Calculated properties

TaPt$_{5}$Si [P4/mmm] by DFT (r2SCAN) -> ΔH$_{f}$ -0.74 eV atom⁻¹
LiTmCu2O4 [P-1] by DFT (r2SCAN) -> ΔH$_{f}$ -1.96 eV atom⁻¹
AcAu2 [P6/mmm] by DFT (r2SCAN) -> ΔH$_{f}$ -0.92 eV atom⁻¹
RuAsP [Pmn2$_{1}$] by vdW-DF3-opt2 -> ΔH$_{f}$ -0.50 eV atom⁻¹
CsCuS [Cmcm] by r2SCAN+rVV10 -> ΔH$_{f}$ -0.89 eV atom⁻¹
AuNbS$_{2}$ [P6$_{3}$/mmc] by DFT (PBEsol) -> ΔH$_{f}$ -0.89 eV atom⁻¹
Th2SbTe5 [Amm2] by DFT (PBEsol) -> ΔH$_{f}$ -0.90 eV atom⁻¹
BiF3 [Fm-3m] by r2SCAN+rVV10 -> ΔH$_{f}$ -2.47 eV atom⁻¹; vs observed: formation enthalpy = -910.4 kJ/mol (cubic, 298 K)
KAs$_{4}$O$_{6}$Br [P6/mmm] by rev-vdW-DF2 -> ΔH$_{f}$ -1.39 eV atom⁻¹
Li$_{2}$GeSiO$_{5}$ [Cm] by DFT (r2SCAN) -> ΔH$_{f}$ -2.33 eV atom⁻¹
URe$_{3}$C [Pm$\bar{3}$m] by DFT (r2SCAN) -> ΔH$_{f}$ -0.02 eV atom⁻¹
Sn$_{4}$P$_{3}$ [R$\bar{3}$m] by DFT (r2SCAN) -> ΔH$_{f}$ -0.01 eV atom⁻¹
Th$_{4}$Si$_{3}$Te$_{2}$ [P$\bar{3}$m1] by DFT (PBEsol) -> ΔH$_{f}$ -0.94 eV atom⁻¹
CaCu2As2 [C2/m] by DFT (r2SCAN) -> ΔH$_{f}$ -0.57 eV atom⁻¹
Li$_{3}$TiS$_{3}$Br [Pmm2] by r2SCAN+rVV10 -> ΔH$_{f}$ -1.57 eV atom⁻¹
VMnGe [F$\bar{4}$3m] by DFT (r2SCAN) -> ΔH$_{f}$ -0.05 eV atom⁻¹
CaMg$_{4}$Pd [Pmma] by DFT (r2SCAN) -> ΔH$_{f}$ -0.33 eV atom⁻¹
VMo$_{2}$NiB$_{3}$ [Cmcm] by r2SCAN+rVV10 -> ΔH$_{f}$ -0.63 eV atom⁻¹
Na4ZnPCl3 [P63/mmc] by r2SCAN+rVV10 -> ΔH$_{f}$ -1.60 eV atom⁻¹
BaCaBi [I4/mmm] by r2SCAN+rVV10 -> ΔH$_{f}$ -1.05 eV atom⁻¹
MoAs$_{2}$Te$_{2}$ [P3m1] by DFT (r2SCAN) -> ΔH$_{f}$ -0.18 eV atom⁻¹
HBO$_{2}$ [C2] by r2SCAN+D4 -> ΔH$_{f}$ -1.98 eV atom⁻¹; vs observed: HBO2 (phase not stated): formation enthalpy = -794.25 kJ/mol, or -2.058 eV/atom (298.15 K)
ScOF [R$\bar{3}$m] by DFT (r2SCAN) -> ΔH$_{f}$ -4.00 eV atom⁻¹
HfBeB [Pmmm] by DFT (r2SCAN) -> ΔH$_{f}$ -0.62 eV atom⁻¹
YHfSi [P4/nmm] by DFT (r2SCAN) -> ΔH$_{f}$ -0.68 eV atom⁻¹
CaY$_{2}$Te$_{3}$ [Immm] by r2SCAN+rVV10 -> ΔH$_{f}$ -1.66 eV atom⁻¹
KSnF3 [R3c] by r2SCAN+rVV10 -> ΔH$_{f}$ -2.70 eV atom⁻¹
SrTiSiO5 [C2/c] by DFT (r2SCAN) -> ΔH$_{f}$ -3.31 eV atom⁻¹
ZrSi2-type LuGe$_{2}$ by r2SCAN+rVV10 -> ΔH$_{f}$ -0.62 eV atom⁻¹
Bi$_{2}$TeS$_{2}$ [P3m1] by DFT (r2SCAN) -> ΔH$_{f}$ -0.36 eV atom⁻¹
CsKO [P4/nmm] by DFT (r2SCAN) -> ΔH$_{f}$ -1.11 eV atom⁻¹
cubic perovskite NaMgF$_{3}$ by hybrid DFT (HSE06) -> ΔH$_{f}$ -3.33 eV atom⁻¹; vs observed: NaMgF3 (Pnma): formation enthalpy = -1702 kJ/mol, or -3.527 eV/atom (powder, 298 K, precipitation calorimetry)